Computed values

In5NP3As (Imm2) (ε_[100] = -1%, uniaxial) was studied in PBEsol, where its cell volume per atom equals 23 Å^3/atom. ordered Sb2Se0.5Te2.5 (C2/m) was studied in PBEsol, where its cell volume per atom equals 32 Å^3/atom. Within PBEsol, ordered CdSe0.2Te0.8 (R3m) is found to have a second-order elastic constant C13 of 29.47 GPa, a second-order elastic constant C33 of 69.71 GPa, a second-order elastic constant C44 of 12.36 GPa, a Hill-averaged Poisson ratio of 0.350, a speed of sound (longitudinal, polycrystalline) of 3.263 km/s and a S-wave velocity of the polycrystalline material of 1.568 km/s. Within r2SCAN, BeZn2S2Se (I-4m2) is found to have a directionally averaged hole effective mass (harmonic mean) of 0.410 m_e. Ti3Mo3Ge2Si (P-62m) (+2% uniaxial strain along [0001]) was studied in AM05, where its density of states within about 0.2 eV of the Fermi energy equals 0.895 states/eV per atom, its ΔE vs. the undeformed cell equals 3.814 meV/atom and its uniaxial stress (+ tensile, − compressive) equals 3.945 GPa. Within TASK, In3Al2P3As2 (Imm2) (+2% biaxial strain parallel to (001), zero out-of-plane strain) is found to have a calculated minimum direct band gap of 1.730 eV. Within HSE06, Mg3CdZn4Se8 (P3m1) is found to have a calculated band gap of 2.1 eV. CsMgSbBr6 (P312) (pressurized to 1.5 GPa) was studied in HISS, where its calculated minimum direct band gap equals 3.996 eV. Within SevenNet-l3i5 (machine-learned potential), La2Ni3Si (P-6m2) is found to have a ΔH_f of -0.5 eV per atom. Within HSE06, lithium tetraiodoaluminate (I-4) is found to have a ΔH_f of -1.1 eV per atom. Within r2SCAN, Ba2ZrSnO6 (Fm-3m) (at 2 GPa) is found to have a softest optical mode frequency at q = 0 (negative if unstable) of 75.44 cm⁻¹, an average lattice thermal conductivity at 300 K of 8.982 W m⁻¹ K⁻¹ and an average κ_L at 300 K (isotopically pure) of 9.109 W m⁻¹ K⁻¹. Co2FeSi (Fm-3m) (-2.4% uniaxial strain along [001]) was studied in r2SCAN, where its density of states within about 0.2 eV of the Fermi energy equals 0.194 states/eV per atom, its average Fermi velocity equals 8.346 10⁵ m/s, its spin polarisation of the electronic states near the Fermi level equals 46.39 %, its largest atomic spin magnetic moment equals 3.122 Bohr magnetons, its ΔE vs. the undeformed cell equals 4.878 meV/atom and its uniaxial stress (+ tensile, − compressive) equals -5.966 GPa. In the lab, unstrained Co2FeSi (L2_1 full Heusler, Fm-3m) shows an ordered moment of 2.6 μB (for Fe, 300 K, XMCD at L2).